Simulation summary

* cubic HgMn3Te4 (space group P-43m), at 2 GPa: GGA-PBEsol net moment 1.82 μB/atom
* orthorhombic Sn2LaKO6 (space group Amm2): SevenNet-0+D3(BJ) (machine-learned potential) volume 13.6 Å³/atom
* FeBN2 (space group P-6m2): r2SCAN+rVV10 calculated band gap 0.00 eV
* orthorhombic TaBiPb2O6 (space group Pmm2): r2SCANh calculated band gap 2.21 eV
* ZnO, -1% strain applied along the [1-100] axis: PBE+U hole mass (harmonic mean over directions) 0.605 m_e; vs observed: unstrained ZnO (P63mc): hole mass = 0.59 m_e (overall value)
* monoclinic SeS2 (space group C2), +2% (010) biaxial strain, out-of-plane dimension fixed: PET-MAD-S 1.6+D3(BJ) (machine-learned potential) (remark: doubtful: it relaxed to a cell whose proportions differ from the given one's by over 8%) energy relative to the unstrained cell 4.389 meV/atom, mean in-plane stress, positive in tension 1.181 GPa
* orthorhombic In7Au4Sb (space group Amm2), at 1 GPa: DFT-LDA calculated band gap 0.00 eV
* orthorhombic NbW2TiSi4 (space group Pmm2), -1% strain applied along the [010] axis: r²SCAN lattice constant a 3.133 Å, lattice constant b 7.866 Å, lattice constant c 4.840 Å, density 8.643 g/cm³, mean distance to the nearest neighbour 2.586 Å, shortest distance from W to its first shell of neighbours 2.562 Å
* cubic CoSi (space group Fm-3m): r²SCAN (remark: doubtful: it includes the strain energy of another functional's geometry) energy relative to the P213 structure 770.2 meV/atom
* hexagonal PbInGd (space group P63/mmc): GGA-PBE (remark: doubtful) density of states within about 0.2 eV of the Fermi level 1.453 states/eV per atom, spin polarisation near the Fermi level -42.07 %
* rhombohedral ZnCuO2 (space group R-3m), at 12 GPa: PBE+D4 calculated band gap 0.00 eV
* monoclinic MoWO6 (space group P21/m), (001) biaxial strain, ε = +1.5%: rev-vdW-DF2 lattice constant a 3.898 Å, lattice constant b 3.794 Å, lattice constant c 13.90 Å, density 6.076 g/cm³, mean distance to the nearest neighbour 1.791 Å, shortest distance from W to its first shell of neighbours 1.709 Å
* Ta3Nb3Sn2 (space group Pmm2), +1% uniaxial strain along [100]: PET-OMat-S (machine-learned potential) energy relative to the unstrained cell 0.963 meV/atom, uniaxial stress, positive in tension 1.588 GPa
* trigonal Zn2MgO3 (space group P3m1), -1% strain applied along the [1-100] axis: GGA-PBEsol volume 11.8 Å³/atom
* monoclinic Al5CuNi2Ru2 (space group P2/m), +1.2% strain applied along the [001] axis: PET-OMat-S (machine-learned potential) volume 13.0 Å³/atom
* AlB2-type ZrB2, (0001) biaxial strain, ε = -3.6%: GGA-PBE (remark: without LO-TO splitting) top optical phonon 899 cm-1
* orthorhombic MgSiN2 (space group Pna21): DFT-LDA volume 10.4 Å³/atom
* elpasolite Cs2LiYCl6 (space group Fm-3m), +2% uniaxial strain along [110]: GGA-PBEsol static permittivity 10.8
* InN, +1.5% (0001) biaxial strain, out-of-plane dimension fixed: GGA-PBE energy relative to the unstrained cell 5.816 meV/atom, mean in-plane stress, positive in tension 4.164 GPa
* zinc-blende SiGe (space group F-43m), +2.4% biaxial strain in the (110) plane: HSE calculated band gap 0.96 eV; vs observed: Si0.5Ge0.5 (alloy, amorphous): optical gap = 1.45 eV (film, hydrogenated a-Si,Ge:H, about 50 at.% Ge, glow discharge, Tauc plot)
* cubic perovskite ZrPbO3: HSE06@PBE calculated band gap 3.48 eV
* orthorhombic SnSi2Ge3 (space group Imm2): GFN1-xTB (tight binding) (remark: without LO-TO splitting) top optical phonon 351 cm-1
* cubic SnCaO3, at 2.5 GPa: rigid-ion Morse (force field) volume 12.7 Å³/atom; vs observed: SnCaO3 (Pm-3m) at ambient pressure: volume = 10.97 Å³/atom (diffraction)
* rhombohedral ScBN2 (space group R3m), at the lattice parameters of GaBN2: GGA-PBEsol mean distance to the nearest neighbour 1.630 Å, mean distance from the Sc site to its 4 nearest neighbours 1.920 Å
* rhombohedral AlGaIn2O6 (space group R3), at 5 GPa: PBE+D4 calculated smallest direct gap 2.170 eV
* Cs5RbBr6 (space group P2/m): WC lowest optical phonon at the zone centre (negative if imaginary) 35.40 cm⁻¹
* AgAu3Cu2Sn2 (space group Pm), -1.5% biaxial strain in the (001) plane: GGA-PBE lattice constant a 5.426 Å, lattice constant b 4.190 Å, lattice constant c 6.666 Å, density 11.87 g/cm³, mean distance to the nearest neighbour 2.704 Å, shortest distance from Ag to its first shell of neighbours 2.697 Å
* rhombohedral MoW5NbTa (space group R3m): DFT-LDA (remark: doubtful) density of states within about 0.2 eV of the Fermi level 0.390 states/eV per atom
* rock-salt SrS: r²SCAN calculated band gap 2.95 eV; vs observed: band gap = 4.1 eV (298 K)
* hexagonal La2I3Br3 (space group P-6), (11-20) biaxial strain, ε = -1%: GGA-PBEsol lattice constant c 4.491 Å, density 5.588 g/cm³, mean distance to the nearest neighbour 3.150 Å, shortest distance from I to its first shell of neighbours 3.252 Å, longest distance from I to its first shell of neighbours 4.110 Å, strain normal to the (11-20) plane 1.088 %
* Ti2CSe2 (space group I4/mmm), on the lattice of Ti2CS2: rev-vdW-DF2 density of states within about 0.2 eV of the Fermi level 0.508 states/eV per atom
* MgS (space group P63mc), -1% biaxial strain in the (0001) plane: DFT-LDA energy relative to the unstrained cell 1.358 meV/atom, mean in-plane stress, positive in tension -0.975 GPa